Computed values

* ZnSn3O4 (P4mm, #99), 0.5 GPa: rev-vdW-DF2 V/N 17 Å³/atom
* HoFe3Ge2 (P6/mmm, #191): DFT-PBE V/N 15 Å³/atom
* HfWVC3 (P-3m1, #164), 15 GPa: MACE-MPA-0 (machine-learned potential) V/N 10 Å³/atom
* ScInN2 (P3m1, #156), (0001) in-plane biaxial strain of +1.5%: DFT-PBEsol V/N 15 Å³/atom
* ruthenium tetraoxide (C2/c, #15), 6 GPa: r2SCAN+rVV10 V/N 12 Å³/atom
* In5AlP6 (Pm, #6), (001) in-plane biaxial strain of +1%: PET-MAD-S 1.6+D3(BJ) (machine-learned potential) V/N 25 Å³/atom
* SnSi5Ge6 (Pmm2, #25), ε_[010] = +1.5%, uniaxial: DFT (LDA) V/N 22 Å³/atom
* ZrSiC2 (R3m, #160), ε_[0001] = +0.75%, uniaxial: DFT (LDA) V/N 13 Å³/atom
* CsCl-type TiZn: DFT-PBE V/N 16 Å³/atom
* AgCuIn2Se4 (C2, #5): PET-OMat-S (machine-learned potential) V/N 27 Å³/atom
* Ge3SiO8 (P2): DFT (r2SCAN) V/N 9 Å³/atom
* Nb2Ti6Si7Ge (Pmmm, #47), 2 GPa: DFT (r2SCAN) V/N 15 Å³/atom
* SnGeSi10 (Cm, #8), (001) in-plane biaxial strain of +2.4%: SevenNet-0 (machine-learned potential) V/N 22 Å³/atom
* Co3Cu2 (Immm, #71), ε_[100] = +0.8%, uniaxial: MEAM (force field) V/N 12 Å³/atom
* Li6CS (P-6m2): MACE-MPA-0 (machine-learned potential) V/N 12 Å³/atom
* TlPbI2Br (P4/mmm, #123): MACE-MPA-0 (machine-learned potential) V/N 48 Å³/atom
* Ge2HfN4 (Pm): DFT-PBEsol V/N 14 Å³/atom
* Hf5ZrN6 (C2/m, #12): DFT (r2SCAN) V/N 12 Å³/atom
* cubic perovskite calcium metastannate: DFT-PBE V/N 13 Å³/atom [experiment: volume 12.28 Å³/atom (diffraction)]
* Mn2PtNi (P4/mmm, #123): RPBE (remark: not the ground state; doubtful: it relaxed to a cell whose proportions differ from the given one's by over 8%) V/N 14 Å³/atom
* TaNbC2 (P-6, #174), (0001) in-plane biaxial strain of +1.2%: PET-MAD-S 1.6 (machine-learned potential) V/N 12 Å³/atom
* K3TaNb2O9 (Cmmm), +0.5% uniaxial strain along [010]: PET-OMat-S+D3(BJ) (machine-learned potential) V/N 13 Å³/atom
* HfZr2GeSe8 (Pmm2, #25): DFT-PBE V/N 30 Å³/atom
* Mn2Fe2CoNi3 (P4mm, #99), 10 GPa: SevenNet-0 (machine-learned potential) V/N 10 Å³/atom